Experiment gives Ta5Ga2Sn (I4/mcm) a band gap of 0 eV (a metal, no gap). At the r²SCAN level, Ta5Ga2Sn (Fmmm) shows a calculated energy gap of 0.0 eV.
At the r²SCAN level, Zn2TeSe (I-42d, #122) shows a bulk modulus B of 57 GPa.
According to HSEsol, BaPbO3 (Imma, #74) has a total magnetic moment per atom of 0.0 Bohr magnetons per atom.
According to r²SCAN, the (01-18) surface of Sc4Ni3Ga (R-3m) (no spin) has a surface energy σ of 1.4 J/m2.
At the HSE level, CuMg2GaS4 (I-42m) shows a calculated direct gap E_g^dir of 2.96 eV.
At the GGA-PBEsol level, chalcopyrite CdSnSb2 shows an atomic volume of 34 Å3/atom.
At the r²SCAN level, AgGaGe2Se6 (Cc, #9) shows a total magnetic moment per atom of 0.0 Bohr magnetons per atom.
According to r²SCAN+U, Ni9O10 (P-1, #2) has an atomic volume of 9 Å3/atom.
At the the bands' velocities (r²SCAN, with PBEsol's spin-orbit correction) level, Li8Au (I4/mmm, #139) shows a plasma frequency (r2SCAN, with any SOC correction) of 4.80 eV.
At the r²SCAN level, CoAl6Ge2(10-10) surface (P-62m, #189) (spin-restricted) shows an electron work function of 4.0 eV.
According to Eliashberg theory (on r²SCAN's linear response, with PBEsol's spin-orbit correction), NaTl3 (I4/mmm, #139) has a clean-limit coherence length (r2SCAN, with any SOC correction) of 80 nm, a λ⟨ω²⟩ of 35.6 meV² and an ω_log (r2SCAN, with any SOC correction) of 3.7 meV.
At the r²SCAN level, Zr2Hg (I4/mmm, #139) shows a total magnetic moment per atom of 0.0 Bohr magnetons per atom.
According to r²SCAN, Y7Pt3 (P63mc, #186) has a maximum atomic magnetic moment μ_max of 0.21 μ_B, a saturation magnetisation μ_0M_s of 0.11 T and an absolute value of the spin polarization at E_F of 24 %.
According to r²SCAN, KCaBiCl6(10-13) surface (P-31c, #163) has a surface energy σ of 0.2 J/m2.
According to optB86b-vdW, In3Se4 (R-3m, #166) has a total magnetic moment per atom of 0.0 Bohr magnetons per atom.
In the lab, Li3As (P63/mmc) shows a formation enthalpy of -340 kJ/mol, or -0.881 eV/atom. At the HSE06+D3 level, Li3As (P63/mmc) shows a ΔE_f of -0.9 eV per atom.
At the r²SCAN level, Bi4ZnO9 (P2/c) shows a ρ_calc of 8.60 g/cm^3, a decomposition energy ΔE_d (compound minus competing phases) of 64 meV per atom and a crystal binding energy relative to isolated atoms of 3.67 eV per atom.
According to r²SCAN+DMFT at 600 K, MgIrO4 (P2/c) (double counting: following, bands: r2scan, kelvin: 600) has a sensitivity of the electrical resistivity to a factor-of-ten decrease in the assumed scattering rate of 55 %.
According to HSE, CsNiCrF6 (Imma, #74) (remark: without scattering by spins) has a 300 K lattice thermal conductivity (LTC) along a from the Peierls–Boltzmann equation using HSE06 of 1.55 W/m-K, a HSE06 phonon thermal conductivity in the b direction at 300 K from Boltzmann transport theory of 1.65 W/m-K, a lattice thermal conductivity along the c axis at 300 K (BTE, HSE06) of 1.29 W/m-K, a mean phonon thermal conductivity κ_ph at 300 K for isotopically pure material (Boltzmann transport, HSE06) of 1.50 W/m-K and a HSE06 BTE lattice thermal conductivity κ_L in the best-conducting direction at 300 K of 1.65 W/m-K.
According to r²SCAN, Na2Sn2Se5 (Pbca, #61) has a modulus of elasticity in shear of 10 GPa and a Young modulus of 27 GPa.
According to r²SCAN+rVV10, Cu2MgSnS4 (I-42m, #121) has a bulk modulus B of 74 GPa.
At the r²SCAN level, Zr3Al (I4/mmm, #139) shows a ρ(300 K) for 8 nm × 8 nm wire (r2SCAN, SOC-corrected where applicable) of 52.9 μΩ-cm, a Drude transport lifetime τ_tr at T = 300 K of 6.14 fs, a phonon-limited resistivity at 77 K from the Ziman formula (r2SCAN, including any spin-orbit correction) of 8.56 μΩ-cm, a ħω_p (r²SCAN) of 3.90 eV, a phonon-limited TCR at 300 K (r2SCAN, including any SOC correction) of 0.359 % per K and a ρ_max/ρ_min over directions (r2SCAN, SOC-corrected where applicable) of 2.58.
According to r²SCAN, Ba2TiSnO6 (Fm-3m, #225) has a ΔE_f of -2.9 eV per atom.
At the r²SCAN level, FeIrO4 (I41md, #109) shows an atomic volume of 10 Å3/atom.